Simulation summary

According to DFT-PBE, Sr2PbMgNb2O9 (space group P-3m1) (at 15 GPa) has a V/N of 12.1 Å³ per atom.
At the DFT-r2SCAN level, Li5PS4Cl2 (space group Amm2) ((001) biaxial strain, ε = -1%) shows an a-axis lattice constant of 7.093 angstrom, a b-axis length of 10.27 angstrom, a lattice parameter c of 5.986 angstrom, a volumetric mass density of 2.018 g cm⁻³, a mean nearest-neighbour (NN) spacing of 2.213 angstrom and a minimum distance from S to its nearest neighbors of 2.048 angstrom.
According to DFT-r2SCAN, cubic Li3Bi (space group Fm-3m) has a softest optical mode frequency at q = 0 (negative if unstable) of 154.0 cm-1.
According to DFT-r2SCAN, ScCu2InO4 (space group P-3m1) ((0001) biaxial strain, ε = -3%) (remark: doubtful) has a strain energy per atom of 18.20 meV per atom.
At the DFT-PBE level, EuPdPtAs2 (space group P4/nmm) ((001) biaxial strain, ε = -3%) shows a magnetic moment per atom of 1.36 μ_B/atom.
According to DFT-PBEsol, Tl3SbS3 (space group R3m) (+6.75% shear strain between [0001] and [1-100]) has a hole effective mass (harmonic mean over directions) of 0.318 m_0, a strain energy per atom of 3.181 meV per atom and a tangential stress of 0.548 GPa. In the lab, unstrained Tl3SbS3 (R3m) shows a hole mass of 0.196 m_e (light holes, 10 K, from exciton line shapes in wavelength-modulated reflection).
According to TPSS, LaTiTaO6 (space group Pna2_1) (remark: doubtful) has an average electron effective mass of 2.16 m_0.
At the PET-OMat-S (machine-learned potential) level, perovskite Sc3AlN shows a V/N of 17.3 Å³ per atom.
At the DFT-PBEsol level, CdZn2O3 (space group R3) (at 5 GPa) shows an a-axis lattice constant of 5.721 angstrom, a lattice parameter c of 16.12 angstrom, a volumetric mass density of 6.349 g cm⁻³ and a mean nearest-neighbour (NN) spacing of 1.980 angstrom.
At the DFT-PBEsol level, WZrSi2 (space group Pmc2_1) (remark: doubtful: it relaxed to a cell whose proportions differ from the given one's by over 8%) shows a formation energy from the elements of -0.43 eV/atom.
At the PBE+D3 level, MgAlCH (space group P4/mmm) (under uniaxial strain of -1.5% in the [110] direction) shows a DOS near E_F (about ±0.2 eV) of 0.105 states/eV per atom, a strain energy per atom of 1.167 meV per atom and a stress along the uniaxial loading direction (positive for tension) of -2.434 GPa.
At the DFT-PBEsol level, AgNbS3 (space group R3c) (under uniaxial strain of +2.4% in the [1-100] direction) shows an a-axis lattice constant of 6.435 angstrom, a lattice parameter c of 16.79 angstrom, a volumetric mass density of 5.008 g cm⁻³, a mean nearest-neighbour (NN) spacing of 2.360 angstrom, a minimum distance from Nb to its nearest neighbors of 2.321 angstrom and a longest Nb–neighbour distance in the first coordination sphere of 2.631 angstrom.
According to DFT-PBE, TaNb3CB3 (space group R3m) has a DOS near E_F (about ±0.2 eV) of 0.288 states/eV per atom.
At the DFT-PBEsol level, CsVMo2O8 (space group P-3m1) (pressurized to 8 GPa) shows a highest spin magnetic moment among all atomic sites of 1.448 Bohr magnetons.
According to DFT-PBE, InGaAlAs3 (space group Imm2) has a longest In–neighbour distance in the first coordination sphere of 2.643 angstrom.
According to DFT (LDA), CdZnCl4 (space group P2/m) has an average electron effective mass of 0.34 m_0.
According to DFT-PBEsol, theta-tantalum nitride (space group P-6m2) ((0001) biaxial strain, ε = -0.5%) has a DOS near E_F (about ±0.2 eV) of 0.035 states/eV per atom, a strain energy per atom of 1.407 meV per atom and a mean biaxial stress (tension positive) of -4.242 GPa.
At the DFT-PBEsol level, lithium nitride hydride (space group I4_1/a) shows a hole effective mass (harmonic mean over directions) of 2.448 m_0.
According to DFT-PBEsol, bismuth phosphate (space group Cmcm) ((010) biaxial strain, ε = +0.75%) has a V/N of 13.4 Å³ per atom. Experimentally, unstrained BiPO4 (P21/m) has a volume of 13.44 Å³/atom (diffraction).
According to MACE-MPA-0 (machine-learned potential), baddeleyite titanium dioxide has a V/N of 10.0 Å³ per atom. Experimentally, it has a volume of 8.68 Å³/atom (diffraction).
According to PW91, HfZrN2 (space group P4/mmm) ((001) biaxial strain, ε = +1.6%) has a DOS near E_F (about ±0.2 eV) of 0.330 states/eV per atom, an average v_F of 9.609 10⁵ m/s, a strain energy per atom of 10.19 meV per atom and a mean biaxial stress (tension positive) of 8.541 GPa.
According to PET-OMat-S (machine-learned potential), Nb3VS8 (space group Pmm2) (remark: doubtful: it includes the strain energy of another functional's geometry) has a formation energy from the elements of -0.95 eV/atom.
According to DFT-PBE, FePtGe2 (space group P2_1) ((001) biaxial strain, ε = +1.2%) has a magnetic moment per atom of 0.00 μ_B/atom.
At the DFT-PBEsol level, Co5PdNi4 (space group P3m1) ((0001) biaxial strain, ε = -0.75%) shows a V/N of 10.8 Å³ per atom.
According to AM05, YScSi2O7 (space group C2) has a calculated band gap of 4.78 eV.
At the DFT-PBEsol level, TaTiSi (space group F-43m) shows a formation energy from the elements of 0.66 eV/atom.
According to r²SCAN+SOC, Na2CdGe (space group F-43m) has a compression modulus of 36 GPa.
According to CHGNet 0.3.0+D3(BJ) (machine-learned potential), Ga3Al2As3Sb2 (space group I-4m2) (pressurized to 1.5 GPa) has a V/N of 24.0 Å³ per atom.
According to DFT-r2SCAN, iron (space group I4/mmm) ((100) biaxial strain, ε = -3%) has a DOS near E_F (about ±0.4 eV) of 1.081 states/eV per atom and a highest spin magnetic moment among all atomic sites of 2.356 Bohr magnetons. In experiments on unstrained Fe (γ (fcc), Fm-3m), the ordered moment is 0.7 μB (for Fe, approximate, metastable γ-Fe at low temperature).
According to r²SCANh, gadolinium aluminate (space group P3m1) has a magnetic moment per atom of 1.40 μ_B/atom.
At the PBE+D3(BJ) level, GaAlB2N4 (space group Pmm2) (remark: doubtful) shows a hole effective mass (harmonic mean over directions) of 0.928 m_0.
At the HSE06@PBE level, ZrSn3C4 (space group P-43m) (under uniaxial strain of +0.5% in the [001] direction) shows a calculated E_g^dir of 3.059 eV.